{"compound": "monoclinic Ba1 O6 Sr1 Ti2", "space_group": "Cm", "method": "rigid-ion Morse (force field)", "remark": "doubtful", "atomic volume [Å3/atom]": 12.4}
{"compound": "tetragonal Ag3 Ni3 Sn2", "space_group": "P-4m2", "method": "DFT (PBE)", "atomic volume [Å3/atom]": 16.0}
{"compound": "orthorhombic As1 In7 P6", "space_group": "Imm2", "system": "uniaxial strain ∥ [001]: -0.5%", "method": "DFT (PBE)", "atomic volume [Å3/atom]": 26.8}
{"compound": "low quartz (SiO2)", "method": "WC", "atomic volume [Å3/atom]": 13.0, "measured": "volume = 12.56 Å³/atom (diffraction)"}
{"compound": "tetragonal Hf1 O4 Zr1", "space_group": "P-4m2", "system": "uniaxial strain ∥ [001]: -0.5%", "method": "DFT (PBE)", "atomic volume [Å3/atom]": 11.3}
{"compound": "trigonal Se6 Sn1 W1 Zr1", "space_group": "P3m1", "system": "external pressure of 6 GPa", "method": "rev-vdW-DF2", "atomic volume [Å3/atom]": 21.2}
{"compound": "monoclinic Mo3 S4 Te4 W1", "space_group": "Pm", "system": "biaxial ε_∥ = +0.5%, (001) plane", "method": "r²SCAN+D3(BJ)", "atomic volume [Å3/atom]": 21.8}
{"compound": "RbCaF3", "space_group": "Pm-3m", "method": "r2SCAN meta-GGA", "atomic volume [Å3/atom]": 17.7, "measured": "volume = 17.56 Å³/atom (diffraction)"}